First-principles data

intermetallic Mg3Pt2Ag in P4/mmm
functional: r2SCAN
resistivity times mean free path, ρλ (along c): 10.55 10⁻¹⁶ Ω m²

SnSb2S2Te2 in R3m
functional: r2SCAN+rVV10
formation energy: -0.25 eV per atom

In3Al2AsSb4 in R3m
functional: vdW-DF3-opt1
calculated band gap: 0.00 eV

BaGaAlSe4 (barium gallium aluminum selenide) in P4/nbm, -1.5% biaxial strain in the (001) plane
functional: HSE06+BSE
refractive index at 589 nm with excitons: 2.623

Ta2Nb2Co4SiGe3 in I-42m
functional: DD-r2SCANH
calculated band gap: 1.60 eV

intermetallic Cs2SrCdBi2 in P-4m2
functional: HSE06
bulk modulus: 16 GPa

RbSi (rubidium silicide) in P3m1
functional: vdW-DF-cx
volume: 35.5 Å³ per atom
measured: RbSi (P-43n): volume = 34.66 Å³/atom (293 K, diffraction)

SrGa2B2O7 in R32
functional: PBEsol
lowest optical phonon at the zone centre (negative if imaginary): -70.59 cm⁻¹
mean electronic relative permittivity: 2.700
long-wavelength refractive index (mean over directions): 1.643
birefringence (extraordinary less ordinary index): -0.046

AlB2N3 in P-4m2, +0.5% biaxial strain in the (001) plane
functional: r2SCAN
volume: 7.3 Å³ per atom

YAl2S3 (yttrium aluminum sulfide) in P-3m1
functional: PBEsol
remark: without LO-TO splitting
highest zone-center phonon frequency: 343 cm⁻¹

PbSnSSe in R3m, +1.6% biaxial strain in the (0001) plane
functional: SOGGA
calculated band gap: 0.00 eV

HfSnO4 (hafnium tin oxide) in C2/m
functional: rVV10
calculated band gap: 1.83 eV

BaSrCu4O4 (barium strontium copper oxide) in I-4m2
functional: LDA+U
volume: 14.6 Å³ per atom

BaAu3Si in Pm-3m
functional: r2SCAN
volume: 24.4 Å³ per atom

Lu2Y2GaN5 (lutetium yttrium gallium nitride) in R-3m
functional: r2SCAN
lowest optical phonon at the zone centre (negative if imaginary): 51.27 cm⁻¹
mean electronic relative permittivity: 9.007
long-wavelength refractive index (mean over directions): 3.001

BaSrIr4Ge4 (barium strontium iridium germanide) in Cmmm
functional: MACE-MPA-0 (machine-learned potential)
remark: without LO-TO splitting
highest zone-center phonon frequency: 209 cm⁻¹

SiGe3 in R3m, -3% biaxial strain in the (0001) plane
functional: Tersoff (force field)
remark: without LO-TO splitting
highest zone-center phonon frequency: 464 cm⁻¹

Cs2MgH4 (cesium magnesium hydride) in I4/mmm, +2.4% biaxial strain in the (100) plane
functional: MACE-MPA-0 (machine-learned potential)
energy relative to the unstrained cell: 2.924 meV/atom
mean in-plane stress, positive in tension: 0.954 GPa

RbAgCaH4 (rubidium silver calcium hydride) in I4mm
functional: PBEsol
hole mass (harmonic mean over directions): 0.760 m_e

Sr2Ti2SnO8 in C2/m
functional: PBEsol
static dielectric constant: 41.2

Hf3TiIn in Imm2, +2% uniaxial strain along [100]
functional: MACE-MPA-0 (machine-learned potential)
energy relative to the unstrained cell: 1.730 meV/atom
uniaxial stress, positive in tension: 1.222 GPa

Mg2Zn3S4Te in R3m
functional: r2SCAN
lowest optical phonon at the zone centre (negative if imaginary): 30.39 cm⁻¹
mean lattice thermal conductivity at 300 K: 7.058 W/(m K)
lattice thermal conductivity across the c axis at 300 K: 8.859 W/(m K)
mean lattice thermal conductivity at 300 K with a single isotope of each element: 7.311 W/(m K)

Li3AgSr4As4 in I-42m
functional: SOGGA
shear modulus (Hill average): 31.71 GPa
Young's modulus (Hill average): 77.93 GPa
highest zone-centre vibration of the computed cell: 380.4 cm⁻¹
energy of mixing from LiSrAs and AgSrAs in the P4/nmm structure: -7.044 meV/atom
Poisson's ratio (Hill average): 0.229
longitudinal speed of sound in a polycrystal: 4.374 km/s

Ag2InGaSe2Te2 in C2
functional: r2SCAN
volume: 29.3 Å³ per atom

intermetallic Ru2AgNi in P4mm
functional: SCAN
volume: 13.5 Å³ per atom

SrNiSeO6 in P312
functional: PBEsol
elastic constant C13: 64.15 GPa
elastic constant C33: 148.9 GPa
elastic constant C44: 47.38 GPa
Poisson's ratio (Hill average): 0.291
longitudinal speed of sound in a polycrystal: 6.303 km/s
transverse speed of sound in a polycrystal: 3.423 km/s

Sc4In3N7 (scandium indium nitride) in R3m
functional: vdW-DF3-opt2
remark: doubtful: it includes the strain energy of another functional's geometry
formation energy: -1.16 eV per atom

Eu2FeH6 (europium iron hydride) in Fm-3m, +0.5% biaxial strain in the (001) plane
functional: PBEsol+SOC
net magnetic moment: 1.55 μB per atom

Mg2SiO4 in Cmc2_1
functional: r2SCAN
remark: without LO-TO splitting
highest zone-center phonon frequency: 899 cm⁻¹
measured: Mg2SiO4 (Fd-3m): highest zone-centre phonon = 834 cm⁻¹ (Raman)

CdZn4Se4Te in Imm2
functional: Stillinger-Weber (force field)
volume: 24.8 Å³ per atom

Rh6Cu3SnSi2 (rhodium copper tin silicide) in Immm
functional: rVV10
remark: doubtful: it includes the strain energy of another functional's geometry
energy of mixing from Rh2CuSi and Rh2CuSn in the Fm-3m structure: 9.119 meV/atom

B5N4Sb in Imm2
functional: LDA
density of states within about 0.2 eV of the Fermi level: 0.182 states/eV per atom